DFT results

| compound | space group | case | method | remark | result | experiment |
|---|---|---|---|---|---|---|
| YZr2Ru3 | P-3m1 | spin-orbit: if heavy | phonons alone in r²SCAN, at 300 K | - | phonon-limited electrical resistivity at 300 K 4.26 μΩ-cm; electron λ_mfp (300 K, r2SCAN, any SOC correction applied) 36.8 nm | - |
| Sc2GeO5 | C2/c | - | the Bethe-Salpeter equation for an X-ray absorption spectrum (on r²SCAN's bands) | at one of O's 5 sites | O K-edge XANES first-peak cross section (BSE) 1.89 Mb | - |
| NaInTe2 | I4/mcm | - | HSE06 | - | calculated VBM–CBM gap 1.34 eV | - |
| Hf2AuAl3 | R-3m | - | r2SCAN | - | calculated VBM–CBM gap 0.00 eV | - |
| LaAu3In4 | P4/mmm | - | r²SCAN+rVV10 | - | net magnetic moment μ 0.00 μ_B/atom | - |
| GdPd5Al2 | I4/mmm | - | phonons alone in PBEsol, with the spins held in order, at 300 K | - | electron MFP for e-ph scattering ℓ_e-ph(300 K) 24.3 nm; phonon-limited electrical resistivity at 300 K 10.29 μΩ-cm | - |
| RbPtAg | Pc | - | r2SCAN | - | volume 26.0 Å³/atom | - |
| RbCaCl3 (rubidium calcium chloride) | R-3c | - | r²SCAN+rVV10 | - | density 2.60 g/cm³; E_hull (compound itself excluded from the hull) 8 meV per atom; cohesive energy 4.03 eV/atom | - |
| BiAsO4 (bismuth(III) arsenate) | I41/a | - | Boltzmann equation in r²SCAN | - | wave-like tunneling fraction of the lattice thermal conductivity at 300 K from the Boltzmann transport equation with r2SCAN 12.87 %; κ_ph anisotropy ratio (max/min, 300 K, r2SCAN-BTE) 1.44; lattice contribution to the thermal conductivity along the least conducting axis at 300 K, calculated by solving the BTE with the r²SCAN functional 2.01 W/(m K); average relative linewidth ⟨Γ/ω⟩ at 300 K from the r2SCAN phonon Boltzmann equation 2.64 %; orientationally averaged κ_lat at 300 K from r2SCAN 2.61 W/(m K) | - |
| Zn4Se3S | R3m | - | r²SCAN+rVV10 | - | G 31 GPa; elastic modulus 81 GPa | - |
| Hf4N3 | C2/m | - | r2SCAN | - | density 13.60 g/cm³; E_hull (compound itself excluded from the hull) 41 meV per atom; cohesive energy 7.41 eV/atom; N(E_F) 0.34 per eV per atom | - |
| CsKTiO3 | C2/c | (10-1) surface | r2SCAN | - | IP 4.48 eV | - |
| Na5YO4 | Immm | - | HSE06 | - | net magnetic moment μ 0.00 μ_B/atom | - |
| MnNi4Al3 | R-3m | - | r2SCAN | - | formation enthalpy -0.58 eV/atom | - |
| MgFeGe2O6 | C2/c | - | r²SCAN+U | - | maximum on-site magnetic moment 3.46 Bohr magnetons; J_s 0.00 T; energy gain of the FM state over the most stable alternative spin configuration -2 meV per magnetic atom | - |
| Ca4SiAs | I4mm | - | r²SCAN+rVV10 | - | formation enthalpy -0.77 eV/atom | - |
| TbSb (terbium antimonide) | Pm-3m | - | r2SCAN | - | volume 27.4 Å³/atom | TbSb (Fm-3m): volume 29.36 Å³/atom (diffraction) |
| La2MgMnO6 | P21/c | temperature: 300, grain: 50 | Boltzmann equation in r²SCAN+U | - | mean fractional linewidth ⟨Γ/ω⟩ at T = 300 K from the r2SCAN+U phonon Boltzmann equation 2.33 %; relative contribution of phonon coherences to the lattice thermal conductivity at 300 K (BTE, r2SCAN+U) 11.80 % | - |
| YNi5Ge3 | Pnma | - | r2SCAN | - | net magnetic moment μ 0.00 μ_B/atom | - |
| B4C (boron carbide) | Cm | - | HSE06, on the structure from r²SCAN | - | high-frequency dielectric constant (HSE06) 6.50 | - |
| Ca3Lu4O9 (11-29) | R3 | - | r2SCAN | - | surface energy γ 1.31 J/m² | - |
| TlIn5S7 (001) | P21/m | - | r²SCAN+rVV10 | may be polar | surface energy γ 0.54 J/m² | - |
| MoCo3 | P-6m2 | - | r2SCAN | - | net magnetic moment μ 0.00 μ_B/atom | - |
| Ni3Ga4P6O24 | P-1 | temperature: 300, grain: 20 | Boltzmann equation in PET-OMat, on a structure that the potential relaxed and DFT didn't | - | mean phonon thermal conductivity κ_ph at 300 K and 20 nm grain size from the Boltzmann transport equation with a machine-learned interatomic potential 1.35 W/(m K) | - |
| Sc2Al (21-30) | P63/mmc | - | r2SCAN | - | surface energy γ 1.42 J/m² | - |
| β-strontium orthosilicate | P21/c | - | HSE06 | - | calculated direct band gap 6.34 eV; density 4.51 g/cm³; E_hull (compound itself excluded from the hull) -51 meV per atom | Sr2SiO4 (phase not stated): density 4.5 g/cm³ |
| Y2HgTe | Cmcm | - | Eliashberg theory (on r²SCAN's linear response, with PBEsol's spin-orbit correction) | - | electron–phonon coupling constant times mean square phonon energy (r2SCAN, including any spin–orbit correction) 59 meV²; ω_log 8.7 meV | - |
| BiMoO4 | Cmcm | - | HSE06 | - | calculated VBM–CBM gap 0.00 eV | - |
| SrGaAsO | P63mc | - | HSE06 | - | calculated direct band gap 2.13 eV; calculated band gap with SOC 2.03 eV; density 4.95 g/cm³; E_hull (compound itself excluded from the hull) -93 meV per atom | - |
| ScRhGe (201) | Pnma | - | r2SCAN | - | surface energy γ 1.70 J/m² | - |
| AgCN (silver cyanide) | R3m | - | HSE06+D3 | - | highest Γ-point phonon frequency without LO–TO splitting (HSE06) 2278 1/cm; HSE06-calculated scattering efficiency S of the strongest Raman band above 50 cm⁻¹ 466.1 10⁻⁹ per cm and steradian; HSE06 area fraction of the strongest peak in the Raman spectrum 76 %; HSE06-calculated total Raman efficiency S_tot for shifts above 50 cm⁻¹ without LO lines 610.8 10⁻⁹ per cm and steradian; position of the strongest Raman peak (HSE06) 2278 1/cm | highest zone-centre phonon 2164 cm⁻¹ (powder, infrared spectroscopy) |
| KCuMg3V3O12 | C2/c | - | r²SCAN+U | - | maximum on-site magnetic moment 0.67 Bohr magnetons; J_s 0.00 T; energy gain of the FM state over the most stable alternative spin configuration -0.5 meV per magnetic atom | - |